{"formula": "tetragonal C1 Ge1 Si2", "sg": "P-4m2, no. 115", "case": "-2% uniaxial strain along [100]", "xc": "GFN1-xTB (tight binding)", "volume [Å³/atom]": 16.2}
{"formula": "In5GaPAs5", "sg": "P3m1", "xc": "MACE-MPA-0 (machine-learned potential)", "volume [Å³/atom]": 28.3}
{"formula": "TaOsAgZn", "sg": "P4mm", "case": "at 8 GPa", "xc": "PET-OMAD-S (machine-learned potential)", "volume [Å³/atom]": 14.8}
{"formula": "dhcp Al", "sg": "P6_3/mmc, no. 194", "xc": "MEAM (force field)", "volume [Å³/atom]": 16.6, "experiment": "Al (Fm-3m): volume 16.60 Å³/atom (diffraction)"}
{"formula": "orthorhombic Al1 As1 Bi1 Ga1", "sg": "I2_12_12_1, no. 24", "case": "-1% biaxial strain in the (001) plane", "xc": "DFT-LDA", "volume [Å³/atom]": 25.8}
{"formula": "rhombohedral Ba1 Pb3", "sg": "R-3m, no. 166", "xc": "TPSS", "volume [Å³/atom]": 33.7}
{"formula": "hexagonal Ge1 Si1 Ti4", "sg": "P-6m2, no. 187", "case": "at 6 GPa", "xc": "GGA-PBE", "volume [Å³/atom]": 14.8}
{"formula": "cubic Ca1 Mg1 O8 Pt6", "sg": "Pm-3, no. 200", "case": "+3% biaxial strain in the (110) plane", "xc": "GGA-PBE", "volume [Å³/atom]": 12.6}